## monoclinic Ca3V2O8 [#12], lead incorporated on the calcium sublattice (Pb_Ca) (site 2 of 2), on 1 of 12 sublattice sites
DSH results
calculated widest gap near the Fermi level: 6.580 eV
calculated gap between filled and empty levels: 6.580 eV
observed: undoped Ca3V2O8 (R3c): optical gap = 3.55 eV (powder, UV-vis diffuse reflectance onset)

## monoclinic Ca5CoO6 [#12], fluorine incorporated on the oxygen sublattice (F_O) (site 2 of 2), on 1 of 18 sublattice sites
HISS results
remark: doubtful
calculated widest gap near the Fermi level: 2.078 eV

## monoclinic BaAl4SeS6 [#6], small pair separation
DD-RSH-CAM results
calculated widest gap near the Fermi level: 4.628 eV
calculated gap between filled and empty levels: 4.628 eV

## monoclinic Ga6P5Sb [#8], lead incorporated on the gallium sublattice (Pb_Ga) (site 1 of 4), on 1 of 18 sublattice sites
HSE06 results
remark: doubtful: the cell isn't fully relaxed
calculated widest gap near the Fermi level: 0.993 eV
calculated gap between filled and empty levels: 0.000 eV

## orthorhombic AlB2P3 [#25]
rSCAN results
calculated widest gap near the Fermi level: 0.714 eV
calculated gap between filled and empty levels: 0.714 eV

## monoclinic Na2GeS3 [#14], gallium incorporated on the germanium sublattice (Ga_Ge), dopant: Ga, 25%
WC results
calculated widest gap near the Fermi level: 2.452 eV
calculated gap between filled and empty levels: 0.000 eV

## rhombohedral BeHg6Te7 [#146], zinc incorporated on the mercury sublattice (Zn_Hg) (site 1 of 2), on 1 of 12 sublattice sites
r²SCANh+SOC results
remark: doubtful: the k-mesh, or the interpolation on it, may be too coarse
calculated widest gap near the Fermi level: 0.448 eV
calculated gap between filled and empty levels: 0.448 eV

## monoclinic MgCd3Zn2O6 [#6], neutral zinc-on-cadmium antisite defect (Zn_Cd) (site 2 of 3), 24 atoms/cell
r²SCAN+D4 results
calculated widest gap near the Fermi level: 0.726 eV
calculated gap between filled and empty levels: 0.726 eV

## monoclinic GaAl5As4Sb2 [#3]
HSE06 results
calculated widest gap near the Fermi level: 1.419 eV
calculated gap between filled and empty levels: 1.419 eV

## tetragonal Ga4SnSb2Te [#121], phosphorus incorporated on the tellurium sublattice (P_Te), on 1 of 4 sublattice sites
HSE06 results
calculated widest gap near the Fermi level: 0.712 eV
calculated gap between filled and empty levels: 0.000 eV

## tetragonal MgCd2Hg2S5 [#119]
r2SCAN results
calculated widest gap near the Fermi level: 1.132 eV
calculated gap between filled and empty levels: 1.132 eV

## Ga2S2Te [I41md]
r²SCAN+D3(BJ) results
calculated widest gap near the Fermi level: 2.486 eV
calculated gap between filled and empty levels: 2.486 eV

## MgZnSi2O6 [C2/c]
PBEsol results
calculated widest gap near the Fermi level: 4.036 eV
calculated gap between filled and empty levels: 4.036 eV

## monoclinic Ga3Al5N8 [#6], scandium incorporated on the aluminum sublattice (Sc_Al) (site 3 of 4), on 1 of 10 sublattice sites
PBEsol results
calculated widest gap near the Fermi level: 3.159 eV
calculated gap between filled and empty levels: 3.159 eV

## tetragonal Ag3CuIn4Te8 [#81], zinc incorporated on the indium sublattice (Zn_In) (site 2 of 3), on 1 of 8 sublattice sites
HSE06 results
calculated widest gap near the Fermi level: 1.027 eV
calculated gap between filled and empty levels: 0.000 eV

## rhombohedral Al7NAs6 [#146], neutral aluminum vacancy (V_Al) (site 3 of 3), 42 atoms/cell
revM06 results
remark: doubtful
calculated widest gap near the Fermi level: 1.726 eV
calculated gap between filled and empty levels: 1.726 eV
net spin moment of the cell: 2.999 μB

## tetragonal Ga2AlBAs4 [#111]
PBEsol results
calculated widest gap near the Fermi level: 0.530 eV
calculated gap between filled and empty levels: 0.530 eV

## monoclinic YSc4In3N8 [#6], neutral yttrium-on-indium antisite defect (Y_In) (site 2 of 3), 32 atoms/cell
r2SCAN results
calculated widest gap near the Fermi level: 1.518 eV
calculated gap between filled and empty levels: 1.518 eV

## Ga5Al3P5As3 [Pm], Se substituting for P (site 5 of 5), 1 in 10
HSE06 results
calculated widest gap near the Fermi level: 0.610 eV
calculated gap between filled and empty levels: 0.000 eV

## orthorhombic MgHg4STe4 [#44]
HSE06 results
calculated widest gap near the Fermi level: 0.270 eV
calculated gap between filled and empty levels: 0.270 eV

## monoclinic Pb4S2SeTe [#6], neutral selenium vacancy (V_Se), 32 atoms/cell
r²SCAN+rVV10 results
calculated widest gap near the Fermi level: 0.305 eV
calculated gap between filled and empty levels: 0.305 eV

## monoclinic GaAl3N4 [#9], neutral aluminum vacancy (V_Al) (site 2 of 3), 32 atoms/cell
HSEsol results
remark: doubtful
calculated widest gap near the Fermi level: 1.393 eV
observed: Al0.75Ga0.25N (alloy, wurtzite, P63mc): band gap = 5.25 eV (film, 300 K, deep-UV photoluminescence)

## tetragonal CsNiC2N2Br [#139], neutral nickel-on-bromine antisite defect (Ni_Br), 28 atoms/cell
r2SCAN results
remark: doubtful
calculated widest gap near the Fermi level: 0.599 eV
calculated gap between filled and empty levels: 0.599 eV

## monoclinic RaS2 [#15]
r2SCAN results
calculated widest gap near the Fermi level: 2.073 eV
calculated gap between filled and empty levels: 2.073 eV